Computed values

formula  space group  case  theory  volume [Å³/atom]  lab value
PbCdTe$_2$  R$\bar{3}$m  -  PBE  32  -
WN  P63mc  -  PBEsol  10  WN (P-6m2): volume = 10.23 Å³/atom (diffraction)
WTi$_4$C$_5$  R$\bar{3}$m  biaxially strained by +2% in the (10$\bar{1}$0) plane  PET-OMAD-S (machine-learned potential)  10  -
NbPS  Immm  +1.5% uniaxial strain along [100]  PBEsol  16  unstrained NbPS (Immm): volume = 16.08 Å³/atom (diffraction)